formula	symmetry	case	method	remark	result	experiment
Ga2MgS4	#15	-	B3LYP	-	atomic volume 22 Å³/atom	volume = 20.81 Å³/atom (diffraction)
spinel CuS4V2	-	-	r2SCAN	-	Cu spin moment 0.12 μB; V spin moment 1.47 μB	-
skutterudite As3Ir	-	-	PBEsol, at 300 K with vibrations, on the crystal relaxed again in that	-	atomic volume 19 Å³/atom	volume = 18.97 Å³/atom (diffraction)
As2CuO4	#135	-	HSEsol	-	elastic tensor component C33 176 GPa; elastic tensor component C44 17.5 GPa; elastic tensor component C66 24.0 GPa	-
BaF4Mg	#36	-	BLYP	-	bulk modulus B 56 GPa	bulk modulus = 60.65 GPa (orthorhombic, 293 K, adiabatic, Hill average of measured single-crystal constants, ultrasonic pulse)
stannite Cu2Se4SnZn	-	-	LAK	-	lattice parameter along the a axis 5.788 Å; c-axis length 11.657 Å	a = 5.684, c = 11.353 Å (stannite, XRD)
inverse spinel CoGa2O4	#74	-	r2SCAN+D4	-	atomic volume 10 Å³/atom	-
barite-type BaCrO4	-	-	HSE06+D3	-	theoretical band-gap energy 4.6 eV	band gap = 2.63 eV (powder, UV-visible diffuse reflectance)
GdRh2Si2	I4/mmm	-	optB86b-vdW	-	atomic volume 16 Å³/atom	-
BNi3	#62	-	PBE	-	E_form -0.3 eV/atom	formation enthalpy = -88.9 kJ/mol, or -0.23 eV/atom (orthorhombic, 298 K)
HI3O9Sr	#14	-	r2SCAN+rVV10	-	atomic volume 14 Å³/atom	-
YVO4	I41/amd	on the r2SCAN+D4 structure	r2SCAN	of the electrons alone, at long wavelengths	optical index n 1.99; double refraction 0.188	refractive index = 1.97 (at 800 nm), size of the birefringence = 0.2225 (single crystal, at 633 nm, 298 K)
B3Ba6S12Sb	#14	-	optB88-vdW	-	lattice parameter along the a axis 12.929 Å; lattice parameter b 21.144 Å; c-axis length 8.408 Å; beta 101.64 deg	-
Tl2Hg3Te4	C2/c	on the r2SCAN+rVV10 structure	an optimally tuned hybrid with spin-orbit coupling	-	theoretical smallest direct band-gap energy Eg,dir 1.13 eV	optical gap = 0.9 eV (at an unstated temperature)
BaSn5	#191	-	HSE06	-	E_form -0.3 eV/atom	-
rhodochrosite (MnCO3)	R-3c	-	r2SCAN0	-	elastic tensor component C33 132 GPa; elastic tensor component C44 46.1 GPa; elastic tensor component C66 66.1 GPa	C33 = 133 GPa (Brillouin scattering), C44 = 44.5 GPa (Brillouin scattering), C66 = 66 GPa (Brillouin scattering)
NdFeO3	Pnma	-	BEEF-vdW	in its own antiferromagnetic order; 4f moments left out	magnetic moment 0.0 μ_B/atom	-
Al6BeO10	#14	-	PET-OMATPES (a learned potential that was trained on r2SCAN), at its own relaxed structure and not DFT's	-	atomic volume 9 Å³/atom	-
livingstonite HgS8Sb4	-	-	r2SCAN-L	-	lattice parameter along the a axis 21.994 Å; lattice parameter b 4.119 Å; c-axis length 30.562 Å; beta 103.80 deg	-
chalcopyrite CuGaS2	#122	-	BEEF-vdW	without LO-TO splitting	highest Γ-point phonon frequency 333 1/cm	highest zone-centre phonon = 372 cm⁻¹ (chalcopyrite, Raman spectroscopy)
CaF2	Fm-3m	-	rVV10	-	elastic tensor component C33 164 GPa; elastic tensor component C44 32.1 GPa; elastic tensor component C66 32.1 GPa	C44 = 33.7 GPa (cubic, single crystal), C66 = 33.8 GPa (fluorite, single crystal)
K2Mo2O7	#2	-	PBE0	-	theoretical band-gap energy 5.8 eV	-
zircon-type O4PTb	-	-	r2SCAN0	4f levels left out	theoretical band-gap energy 9.1 eV	-
alpha-Ti	#194	-	HSE06+D3	-	lattice parameter along the a axis 2.864 Å; c-axis length 4.531 Å	a = 2.95, c = 4.686 Å
BN	#216	-	r2SCAN	-	static dielectric constant ε0 7	static permittivity = 7.1 (zincblende)
B1 AgCl	-	-	rVV10	-	elastic tensor component C33 72.4 GPa; elastic tensor component C44 5.5 GPa; elastic tensor component C66 5.5 GPa	C44 = 6.16 GPa (rock-salt, single crystal, 300 K)
tetradymite-type Sb2SeTe2	#166	-	PBE0	-	E_form -0.2 eV/atom	-
InO4V-III	-	-	BEEF-vdW	-	atomic volume 14 Å³/atom	volume = 13.53 Å³/atom (diffraction)
2H-SZn	-	-	LDA	-	static dielectric constant ε0 9	SZn (SZn type): static permittivity = 8.3
cubic CaCl3Cs	-	-	HSE06+D3	-	atomic volume 31 Å³/atom	-
CdCl2-type CoCl2	R-3m	-	r2SCAN+U+rVV10	-	Co spin moment 2.67 μB	ordered moment = 3.1 μB (rhombohedral, for Co, neutron diffraction)
B2 CoTi	#221	-	HSE06	-	lattice parameter along the a axis 3.019 Å	a = 2.994 Å (bcc, 298 K)